First-principles data

CuMnO2 (space group P-1), -1% uniaxial strain along [100]
functional: r2SCAN meta-GGA
cell parameter a: 2.849 Å
lattice constant b: 3.133 Å
length of lattice vector c: 5.901 Å
crystal density: 5.472 g cm⁻³
mean distance to the closest neighbouring atom: 1.854 Å
minimum first-shell coordination distance d_min of Cu: 1.833 Å
experimental value: CuMnO2 (P-1): a = 2.88 Å (2 K, neutron powder diffraction, on the paper's own axes); unstrained CuMnO2 (crednerite, C2/m): density = 5.3 g/cm³

InGa5P2Sb4 (space group P3m1), at 3 GPa
functional: r2SCAN meta-GGA
cell parameter a: 4.142 Å
length of lattice vector c: 20.71 Å
crystal density: 5.463 g cm⁻³
mean distance to the closest neighbouring atom: 2.504 Å
minimum first-shell coordination distance d_min of In: 2.698 Å
longest In bond length in the first coordination shell: 2.758 Å